First-principles data

Task: estimate the PBEsol+D3(BJ) result for tetragonal BeLiAs (space group No. 129) (+1.5% (110) biaxial strain) (remark: without LO-TO splitting).
Answer: highest zone-center phonon frequency 580 cm⁻¹

Q: What does PBEsol give for YTaO4 (space group Cmmm)?
A: The lattice constant a is 6.906 Å, the lattice constant b is 7.109 Å, the lattice constant c is 3.211 Å, the density is 7.033 g/cm³ and the mean distance to the nearest neighbour is 2.022 Å.
As measured, YTaO4 (phase not stated) has a density of 7.5 g/cm³ (Nb-activated phosphor).

Q: What does revPBE give for wurtzite beryllium telluride?
A: The formation energy is -0.3 eV per atom.

Q: What does SCAN give for Ga2Al2Sb3As (space group R3m)?
A: The computed band gap is 0.0 eV.

Q: What does PBEsol give for orthorhombic GaSc<sub>4</sub>YN<sub>6</sub> (space group No. 65) (+0.8% (010) biaxial strain)?
A: The volume is 12 Å³ per atom.

Q: What does PBE+D3(BJ) give for monoclinic SnSSe (space group No. 10)?
A: The shortest distance from S to its first shell of neighbours is 2.603 Å and the longest distance from S to its first shell of neighbours is 2.609 Å.

Task: estimate the CHGNet 0.3.0+D3(BJ) (machine-learned potential) result for wurtzite cadmium sulfide (space group No. 186) (+1% (0001) biaxial strain).
Answer: volume 26 Å³ per atom
In experiments on unstrained CdS (P63mc), the volume is 25.12 Å³/atom (diffraction).

Q: What does PBE0 give for MoWSe4 (space group P-6m2)?
A: The computed band gap is 2.1 eV.
Experiment gives Mo0.5W0.5Se2 (monolayer, P63/mmc) an optical gap of 1.57 eV (monolayer, 300 K, photoluminescence).

Q: What does r2SCAN+rVV10 give for simple cubic bismuth (under an applied pressure of 3 GPa)?
A: The density of states within about 0.2 eV of the Fermi level is 0.499 states/eV per atom and the mean Fermi velocity is 18.41 10⁵ m/s.

Q: What does rev-vdW-DF2 give for cubic lead(II) oxide (PbO) (space group No. 225)?
A: The volume is 18 Å³ per atom.
Measurements on PbO (P4/nmm) find a volume of 19.84 Å³/atom (diffraction).

Task: estimate the PET-MAD-S 1.6 (machine-learned potential) result for rhombohedral Ga<sub>2</sub>PSb (space group No. 160) (-3% (0001) biaxial strain).
Answer: energy relative to the unstrained cell 18.62 meV/atom and mean in-plane stress, positive in tension -4.283 GPa

Q: What does PBEsol give for an atomically thin sheet of copper tungsten sulfide (Cu<sub>2</sub>WS<sub>4</sub>)?
A: The electron affinity is 4.1 eV.

Q: What does r²SCAN give for rhombohedral NbBiLi<sub>2</sub>O<sub>6</sub> (space group No. 148) (-1% (0001) biaxial strain)?
A: The mean electron effective mass is 0.66 electron masses.

Q: What does SevenNet-0 (machine-learned potential) give for orthorhombic NbTa<sub>3</sub>O<sub>10</sub> (space group No. 25)?
A: The volume is 13 Å³ per atom.

Q: What does PET-OMAD-S (machine-learned potential) give for rhombohedral Sn<sub>3</sub>HfS<sub>8</sub> (space group No. 166) (+1.5% (0001) biaxial strain, out-of-plane dimension fixed)?
A: The energy relative to the unstrained cell is 3.313 meV/atom and the mean in-plane stress, positive in tension is 1.446 GPa.

Task: estimate the PBE result for tetragonal NiPd<sub>3</sub>Co<sub>3</sub>Fe<sub>7</sub> (space group No. 99).
Answer: lattice constant a 2.728 Å, lattice constant c 23.51 Å, density 8.973 g/cm³, mean distance to the nearest neighbour 2.536 Å, shortest distance from Pd to its first shell of neighbours 2.684 Å and longest distance from Pd to its first shell of neighbours 2.728 Å

Task: estimate the PBEsol result for hexagonal K<sub>6</sub>CTe (space group No. 187).
Answer: formation energy 0.3 eV per atom

Task: estimate the MACE-MPA-0+D3(BJ) (machine-learned potential) result for rhombohedral Al<sub>2</sub>ScLuO<sub>6</sub> (space group No. 146).
Answer: elastic constant C44 102.7 GPa, Poisson's ratio (Hill average) 0.245, longitudinal speed of sound in a polycrystal 6.828 km/s, transverse speed of sound in a polycrystal 3.966 km/s and elastic Debye temperature 609.8 K

Task: estimate the rev-vdW-DF2 result for an atomically thin sheet of VHfS<sub>3</sub>Se (lattice fixed to that of HfSnS<sub>3</sub>Se).
Answer: density of states within about 0.2 eV of the Fermi level 0.459 states/eV per atom, spin polarisation near the Fermi level 99.94 % and largest spin moment on one atom 1.114 μB

Q: What does GW (G0W0 from PBE) give for alpha-quartz germanium dioxide (space group No. 152)?
A: The computed smallest direct gap is 5.784 eV.
Experiment gives GeO2 (P3121) a band gap of 6.6 eV (hexagonal, quartz type).

Q: What does r²SCAN give for trigonal Al<sub>3</sub>Cu<sub>2</sub> (space group No. 164) (remark: without LO-TO splitting)?
A: The highest zone-center phonon frequency is 360 cm⁻¹.

Task: estimate the r²SCAN result for monoclinic BiIn<sub>4</sub>Ag<sub>3</sub> (space group No. 6) (remark: doubtful: it includes the strain energy of another functional's geometry).
Answer: formation energy 0.0 eV per atom

Task: estimate the PBE result for rhombohedral Mg<sub>3</sub>Cd<sub>5</sub>S<sub>7</sub>Se (space group No. 160).
Answer: formation energy -0.9 eV per atom

Q: What does PBE give for rhombohedral Ge<sub>7</sub>Si<sub>3</sub> (space group No. 160) (ε_[0001] = +1.5%, uniaxial) (remark: doubtful: the gap is so narrow that the bands may be inverted)?
A: The hole mass (harmonic mean over directions) is 0.054 m_e.